Computed values

Formula  Space group  Case  Functional  Remark  Result  observed
SnPbS4  P3m1  1 + 1 superlattice  rev-vdW-DF2  -  calculated energy band gap 0.30 eV  -
rhombohedral ordered In₀.₂₅Ga₀.₇₅P₀.₂₅Sb₀.₇₅  R3m, No. 160  -  GGA-PBEsol  -  average volume per atom 27.7 Å3/atom  -
hexagonal CuCNO  P6₃mc, No. 186  -  r²SCAN  -  calculated smallest direct gap 1.750 eV  -
Sc3Ni2Zn  P4/mmm  -  WC  -  DOS near E_F (about ±0.2 eV) 0.660 states/eV per atom  -
monoclinic ordered MoSi₀.₅Ge₁.₅  C2, No. 5  -  GGA-PBEsol  -  average volume per atom 14.5 Å3/atom  -
monoclinic ordered Sn₀.₁₂₅Ge₀.₁₂₅Si₀.₇₅  Pm, No. 6  -  DFT-LDA  -  average volume per atom 21.2 Å3/atom  -
NbRhPtZn  F222  -  r²SCAN  -  lattice parameter along the a axis 5.628 Å; cell length b 5.629 Å; lattice parameter c 7.522 Å; density 12.72 g/cm3; mean nearest-neighbor separation 2.738 Å; average distance from Nb to its 12 nearest neighbors 2.763 Å  -
hexagonal La₂GaAl₂Ge  P-6m2, No. 187  -0.5% (0001) biaxial strain  r²SCAN  without LO-TO splitting  top zone-centre optical mode 355 cm-1  -
KNa2Au3SbP  R3m  +0.8% biaxial strain in the (0001) plane  SOGGA11-X  -  calculated smallest direct gap 2.528 eV  -
rhombohedral Ti₃Mo₂  R-3m, No. 166  -  SevenNet-0 (machine-learned potential)  without LO-TO splitting  top zone-centre optical mode 176 cm-1  -
CaPdAl6  P4/mmm  -2.4% biaxial strain in the (001) plane  GGA-PBEsol  -  DOS near E_F (about ±0.2 eV) 0.310 states/eV per atom; mean biaxial stress (tension positive) -2.457 GPa  -
orthorhombic Mg₂GaPN₄  Pmn2₁, No. 31  +0.8% (001) biaxial strain  r²SCAN  -  lattice parameter along the a axis 6.193 Å; cell length b 5.678 Å; lattice parameter c 5.052 Å; density 3.839 g/cm3; mean nearest-neighbor separation 1.783 Å; minimum distance from N to its nearest neighbors 1.643 Å  -
monoclinic ordered Ta₀.₂₅Nb₀.₇₅As₀.₂₅P₀.₇₅  Cm, No. 8  -  PET-OMat-S (machine-learned potential)  -  polycrystalline transverse sound velocity 3.597 km/s; Debye characteristic temperature from elastic data 467.6 K  -
orthorhombic TiNbWAl  Cmm2, No. 35  -  r²SCAN  -  lattice parameter along the a axis 4.633 Å; cell length b 4.634 Å; lattice parameter c 6.134 Å; density 8.866 g/cm3; mean nearest-neighbor separation 2.756 Å; average distance from Nb to its 14 nearest neighbors 2.970 Å  -
monoclinic SnSi₂Ge₂O₉  C2, No. 5  -  HSE  -  arithmetic mean of the Voigt and Reuss shear moduli 50.30 GPa; modulus of elasticity (Hill average) 130.6 GPa; maximum phonon frequency at Γ (simulation cell) 1096 cm-1; mixing enthalpy with respect to C2 SnGe₄O₉ and C2 SnSi₄O₉ -15.31 meV per atom; Voigt-Reuss-Hill Poisson ratio ν_VRH 0.298; speed of sound (longitudinal, polycrystalline) 6.185 km/s  -
cubic boron monoarsenide  -  -  GGA-PBEsol  -  incompressibility 141 GPa  bulk modulus = 148 GPa (cubic)
tetragonal GaB₂N₂P  I-4m2, No. 119  -1.5% (110) biaxial strain  SCAN  -  strain energy 6.602 meV per atom; mean biaxial stress (tension positive) -7.153 GPa  -
rock-salt ZrN  Fm-3m  -  r2SCAN+SOC  -  DOS near E_F (about ±0.2 eV) 0.322 states/eV per atom; mean carrier speed at the Fermi energy 10.43 10⁵ m/s; free-carrier plasma energy averaged over all directions 8.879 eV; direction-averaged ρλ 6.708 10⁻¹⁶ Ω m²  ZrN (Fm-3m): plasma energy = 7.35 eV (film, 295 K, Drude-Lorentz fit to published optical spectra)
rock-salt MgSe  Fm-3m  at 4.5 GPa  WC  -  average volume per atom 19.1 Å3/atom  -
trigonal Ga₂Al₄P₃As₃  P3m1, No. 156  -  r²SCAN  -  lattice parameter along the a axis 3.929 Å; lattice parameter c 19.42 Å; density 3.615 g/cm3; mean nearest-neighbor separation 2.399 Å  -
AgGaP2Se6  C2  -  rVV10  -  incompressibility 30 GPa  -
trigonal Ga₃Al₃P₂Sb₄  P3m1, No. 156  -1.5% [11-20] uniaxial strain  HSE  doubtful: the k-mesh, or the interpolation on it, may be too coarse  strain energy 2.196 meV per atom; uniaxial normal stress (compression negative) -1.722 GPa  -
tetragonal Sc₂ZrIn  P4/mmm, No. 123  biaxially strained by +2% in the (001) plane, cell otherwise fixed  r²SCAN  -  DOS near E_F (about ±0.2 eV) 0.895 states/eV per atom; mean carrier speed at the Fermi energy 3.246 10⁵ m/s; strain energy 9.132 meV per atom; mean biaxial stress (tension positive) 3.018 GPa  -
ZnSiN2  I-42d  +2% biaxial strain in the (110) plane, other dimensions held  PET-OMat-S (machine-learned potential)  without LO-TO splitting  top zone-centre optical mode 819 cm-1  -